Simulation summary

Task: estimate the TASK result for Ga$_2$Cd$_3$Si$_2$As$_2$P$_2$S$_4$ (No. 7).
Answer: calculated excess of the least direct gap over the band gap in TASK 0.00 eV

Q: What does r²SCAN give for Gd$_2$CF$_2$ (No. 164)?
A: The net moment is 0.0 μB/atom.

Task: estimate the r²SCAN result for InMg$_3$B$_4$ (No. 187).
Answer: density 3.81 g/cm³, energy above competing phases 16 meV/atom, cohesive energy 4.19 eV/atom and states at Fermi level 0.20 per eV per atom

Q: What does r²SCAN give for an Au$_4$HfSc(2 1 0) slab (No. 123)?
A: The surface energy is 1.6 J/m2.

Task: estimate the r2SCAN+U result for Bi2MnO4 (P21/c).
Answer: density 7.82 g/cm³ and energy above competing phases 16 meV/atom

Experimentally, Li2CN2 (I4/mmm) has a volume of 11.78 Å³/atom (diffraction).
Task: estimate the r2SCAN+rVV10 result for Li2CN2 (Pnnm).
Answer: volume 10 Å³/atom

Task: estimate the rev-vdW-DF2 result for WSiP3 (R3m).
Answer: density 6.19 g/cm³, energy above competing phases 185 meV/atom and states at Fermi level 0.48 per eV per atom

Q: What does r²SCAN give for Zn$_3$Mg$_6$Ca (No. 186)?
A: The width of the hyperbolic range of photon energy is 0.00 eV, the chroma C* is 0.0, the lightness L* is 92, the redness a* is 0.00, the yellowness b* is 0.0 and the least plasma energy over polarisations is 4.10 eV.

Q: What does r2SCAN+U give for CaCo6O12 (P-1)?
A: The net moment is 0.0 μB/atom.

Task: estimate the a calculation of effective masses (r2SCAN on HSE06's structure, without spin-orbit coupling) result for Ta$_8$AlIO$_{25}$ (No. 82).
Answer: density-of-states mass of the electrons 4.27 mₑ, density-of-states mass of the holes 3.88 mₑ, mean hole mass 3.18 mₑ, electrons' least distance to the next band, among the states near their edge 2.40 eV, electron mass in the lightest direction 1.04 mₑ and distance from the electrons' edge to the other spin's 0.00 eV

Q: What does r²SCAN give for Ag$_3$Ca (No. 194)?
A: The energy of formation is -0.2 eV/atom.

Q: What does r²SCAN give for CoNb (No. 221)?
A: The bulk modulus is 195 GPa.

Task: estimate the Meep, on r2SCAN result for TbLaSbS (No. 160).
Answer: wire-grid extinction ratio at 193 nm 25.7 dB and wire-grid transmittance at 193 nm 28 %

As measured, AgLi2Sb (F-43m) has a volume of 17.83 Å³/atom (diffraction).
Q: What does r2SCAN+rVV10 give for AgLi$_2$Sb (No. 216)?
A: The volume is 18 Å³/atom.

Task: estimate the G0W0@r2SCAN (with r2SCAN's spin-orbit coupling added) result for Ba$_3$BO$_4$F (No. 140).
Answer: calculated least direct gap by G0W0 with spin-orbit coupling 5.84 eV and calculated excess of the least direct gap over the band gap by G0W0 with spin-orbit coupling 0.13 eV

Task: estimate the r²SCAN result for SnAg$_3$Ge$_4$P$_6$ (No. 121).
Answer: volume 21 Å³/atom

Task: estimate the r²SCAN result for TaZr$_2$GaO$_8$ (No. 2).
Answer: net moment 0.0 μB/atom

Task: estimate the HSE result for Hf$_4$Gd$_2$O$_{11}$ (No. 8).
Answer: calculated band gap 5.9 eV

Q: What does r²SCAN give for ZrGa$_3$MgN$_5$ (No. 160)?
A: The bulk modulus is 186 GPa.

Task: estimate the r2SCAN+rVV10 result for RhCsTe$_2$ (No. 194).
Answer: bulk modulus 48 GPa

Task: estimate the r2SCAN+rVV10 result for PbAuF5 (C2/c).
Answer: bulk modulus 23 GPa

Q: What does r²SCAN give for GaPtMn (No. 216)?
A: The calculated band gap is 0.0 eV.

Q: What does r²SCAN give for a BeRuSi(2 1 1) slab (No. 107)?
A: The surface energy is 2.3 J/m2.

Task: estimate the r²SCAN result for a SnPbPd$_6$(0 0 1) slab (No. 123).
Answer: surface energy 1.4 J/m2

Q: What does Boltzmann equation in PET-OMat, on a structure that the potential relaxed and DFT didn't give for RbNaMo2O4 (R-3m) (temperature: 300)?
A: The share of the lattice thermal conductivity that is tunnelling between modes at 300 K by the Boltzmann equation in a learned potential is 2.04 %, the share of the heat-carrying phonons' scattering that is by four-phonon collisions at 300 K by the Boltzmann equation in a learned potential is 15.6 %, the free path beyond which half of the heat is carried at 300 K by the Boltzmann equation in a learned potential is 16.9 nm, the lattice thermal conductivity along a at 300 K by the Boltzmann equation in a learned potential is 14.23 W/(m K), the lattice thermal conductivity along b at 300 K by the Boltzmann equation in a learned potential is 14.23 W/(m K) and the lattice thermal conductivity along c at 300 K by the Boltzmann equation in a learned potential is 2.48 W/(m K).

Q: What does phonons at Γ and the response to a field (r2SCAN) give for ScCsTe$_2$ (No. 166) (temperature: 900, bands: hse06, carriers: electrons, doping: 19)?
A: The static permittivity, as AMSET was given it is 14.1 and the polar phonon's effective energy is 21 meV.

Task: estimate the Boltzmann transport with scattering in proportion to the density of states (r2SCAN's bands fitted to HSE06's, with spin-orbit coupling) result for HfTeS (No. 10) (temperature: 600, bands: hse06, doping: 20).
Answer: Seebeck coefficient with 10²⁰ electrons per cm³ at 600 K, with scattering in proportion to the density of states -16 μV/K and Seebeck coefficient with 10²⁰ holes per cm³ at 600 K, with scattering in proportion to the density of states 121 μV/K

Task: estimate the Boltzmann equation in r2SCAN+rVV10 result for Mo$_2$OsTe$_4$ (No. 2) (temperature: 300).
Answer: mean lattice thermal conductivity at 300 K by the Boltzmann equation in r2SCAN 7.48 W/(m K), lattice thermal conductivity in its worst direction at 300 K by the Boltzmann equation in r2SCAN 7.02 W/(m K), ratio of the best direction's lattice thermal conductivity to the worst's at 300 K by the Boltzmann equation in r2SCAN 1.12, mean width of the phonons, as a share of their frequency, at 300 K by the Boltzmann equation in r2SCAN 0.63 % and share of the lattice thermal conductivity that is tunnelling between modes at 300 K by the Boltzmann equation in r2SCAN 0.62 %

Q: What does HSE give for Nb$_6$Mg$_3$O$_{11}$ (No. 164)?
A: The calculated band gap is 1.2 eV.

Q: What does r2SCAN+U with independent particles and r2SCAN+U's gap, where absorption reaches 1 per μm give for VCrO$_4$ (No. 9) (remark: by direct transitions alone, 0.23 eV above the indirect gap)?
A: The photon energy at which absorption reaches 1 per μm is 1.14 eV.

Task: estimate the r²SCAN result for SnGe$_2$O$_6$ (No. 136).
Answer: energy of formation -1.8 eV/atom

Task: estimate the r2SCAN+U result for TaW3O12(NO2) (R-3m).
Answer: density 5.83 g/cm³ and energy above competing phases 63 meV/atom